Calculated properties

We ran r2SCAN+rVV10 on a (01-1)-oriented (O2)PdF5 surface (space group P1) (outermost layer 2 O (out of O2Pd), subsurface F and F) (remark: The work function lies outside the usual range, so it may be wrong) and found that its WF is 7.36 eV.

When the (110) surface of PuRh2 (space group Fd-3m) (ending in half a plane of PuRh over Rh, PuRh, Rh, PuRh, Rh, PuRh and Rh) is calculated with r2SCAN meta-GGA, the WF is 3.38 eV.

When a (110)-oriented G-phase Ti6Co7Al16 surface (outermost layer 2 Al, subsurface 2 Ti) is calculated with r2SCAN meta-GGA, the WF is 4.28 eV.

We ran r2SCAN+rVV10 on a (100)-oriented CaLaBi6 surface (space group P4/mmm) (outermost layer CaLaBi2, subsurface 4 Bi) and found that its WF is 3.61 eV.

When a (001)-oriented Zr2Cr3Mn surface (space group C2/m) (outermost layer Zr, subsurface Mn) is calculated with r2SCAN meta-GGA, the WF is 3.80 eV.

When a (100)-oriented Y2IrPtIn4 surface (space group Amm2) (outermost layer a half layer of In, subsurface YPt) is calculated with r2SCAN meta-GGA, the WF is 4.11 eV.

When the (10-10) surface of LaMgCu2 (space group P63/mmc) (ending in LaCu2 over LaCu2) is calculated with r2SCAN meta-GGA, the WF is 3.15 eV.

We ran r2SCAN+rVV10 on a (0001)-oriented BaCu surface (space group P6_3/mmc) (outermost layer Ba, subsurface 2 Cu) and found that its WF is 2.58 eV. Measurements on BaCu (P63/mmc) find a work function of 2.5 eV.

We ran r2SCAN meta-GGA on a (001)-oriented Ti5NbC5 surface (space group C2/m) (outermost layer Ti, subsurface TiC) and found that its WF is 2.77 eV.

We ran r2SCAN meta-GGA on a (001)-oriented LaNiSi2 surface (space group Cmcm) (outermost layer LaNiSi2, subsurface LaNiSi2) and found that its WF is 3.73 eV.

When a (110)-oriented Bi3PtO7 surface (space group C222_1) (outermost layer 2 Bi, subsurface 2 O) is calculated with r2SCAN meta-GGA, the WF is 4.29 eV.

We ran r2SCAN meta-GGA on the (010) surface of HfZr5N3 (space group Cmmm) (ending in Zr over Zr2N2 and Hf) and found that its WF is 3.33 eV.